With GGA-PBE, we obtain for monoclinic BaMn8P4 [C2/m] a magnetic moment per atom of 0.00 Bohr magnetons per atom.
Calculations on Co2TiWO8 [Amm2] (on the lattice of Co2ZrWO8) with HSE06 yield a magnetic moment per atom of 0.67 Bohr magnetons per atom.
Calculations on trigonal Cd2FeClBr5 [P3m1] (-2.25% biaxial strain in the (0001) plane) with LDA yield a magnetic moment per atom of 0.44 Bohr magnetons per atom.
With GGA-PBEsol, we obtain for MnFeSn [P63/mmc] a magnetic moment per atom of 1.39 Bohr magnetons per atom.
In the lab, SrRuO3 (Pnma) shows a net moment of 0.324 μB/atom (roughly, extrapolated to 0 K, by SQUID magnetometry, on a single crystal). Calculations on cubic perovskite SrRuO3 (at 3 GPa) with GGA-PBEsol (remark: not the ground state) yield a magnetic moment per atom of 0.29 Bohr magnetons per atom.
Calculations on hexagonal CsVI3 [P6_3/mmc] (spins alternating (10-10) planes) with r²SCAN yield a magnetic moment per atom of 0.00 Bohr magnetons per atom.
Calculations on tetragonal ThCo2Ge2 [P4/nmm] (spins ferromagnetic) with GGA-PBEsol (remark: doubtful) yield a magnetic moment per atom of 0.05 Bohr magnetons per atom.
Calculations on orthorhombic CrZn2Te3 [Imm2] with WC yield a magnetic moment per atom of 0.67 Bohr magnetons per atom.
With LAK, we obtain for tetragonal MnSn2 [I4/mcm] (-0.75% biaxial strain in the (100) plane) a magnetic moment per atom of 0.87 Bohr magnetons per atom.
With GGA-PBEsol, we obtain for Heusler MnNi2Si a magnetic moment per atom of 0.93 Bohr magnetons per atom.
Experiment gives Fe0.5Ni0.5 (alloy, Fm-3m) a saturation moment per atom of 1.69 μB (experimental value quoted from Swartzendruber et al.). With r²SCAN, we obtain for tetrataenite (NiFe) a magnetic moment per atom of 1.76 Bohr magnetons per atom.
With GGA-PBE, we obtain for K2AgCoF6 [Fm-3m] (-0.5% biaxial strain in the (001) plane) (remark: doubtful: the cells may differ in a second way, such as a distortion that only some of them made, so their differences needn't come from the stated change) a magnetic moment per atom of 0.29 Bohr magnetons per atom.
Calculations on hexagonal FeBC [P6_3mc] (+0.5% biaxial strain in the (11-20) plane) with GGA-PBE yield a magnetic moment per atom of 0.89 Bohr magnetons per atom.
With PBE+U, we obtain for double perovskite BaYMn2O6 [C2/m] a magnetic moment per atom of 0.70 Bohr magnetons per atom.
Calculations on cubic KRbMn2F6 [Fm-3m] with GGA-PBE yield a magnetic moment per atom of 0.00 Bohr magnetons per atom.
Calculations on LiMnPO4 [R-3] with GGA-PBEsol (remark: not the ground state) yield a magnetic moment per atom of 0.71 Bohr magnetons per atom.
Calculations on tetragonal Mn2SSe [P4mm] with rVV10 yield a magnetic moment per atom of 0.00 Bohr magnetons per atom.
With r²SCAN, we obtain for rhombohedral BaTi2HfO6 [R32] (at 9 GPa) a magnetic moment per atom of 0.18 Bohr magnetons per atom.
Calculations on ilmenite-type MnTiO3 with r2SCAN+rVV10 yield a magnetic moment per atom of 0.00 Bohr magnetons per atom.
Calculations on orthorhombic CoZrH3 [Cmcm] (spins ferromagnetic) with rev-vdW-DF2 (remark: doubtful) yield a magnetic moment per atom of 0.04 Bohr magnetons per atom.
In experiments on Co (Fm-3m), the saturation moment per atom is 1.7 μB (fcc, bulk phase value). With GGA-PBE, we obtain for fcc Co a magnetic moment per atom of 1.67 Bohr magnetons per atom.
As measured, unstrained FeGe (B20, P213) has a saturation moment per atom of 0.5 μB (bulk, field-saturated helimagnet). Calculations on hexagonal FeGe (+2.4% shear strain between [0001] and [1-100]) with GGA-PBE yield a magnetic moment per atom of 0.69 Bohr magnetons per atom.
With rev-vdW-DF2, we obtain for CuMoP2S6 [C2] a magnetic moment per atom of 0.30 Bohr magnetons per atom.
Experimentally, unstrained LiFePO4 (orthorhombic olivine, Pnma) has a saturation moment per atom of 0.6286 μB (single crystal, in a saturating field, 5 K, pulsed-field magnetization). Calculations on LiFePO4 [Pnma] (-1% biaxial strain in the (001) plane) with r²SCAN (remark: not the ground state) yield a magnetic moment per atom of 0.57 Bohr magnetons per atom.